Calculated properties

When unstrained CoFe (Pm-3m) is measured, the volume is 11.66 Å³/atom (diffraction). Within rSCAN, CoFe (space group Pm3̄m) (uniaxially strained by -2% along [111]) is found to have a volume of 11.2 Å³/atom.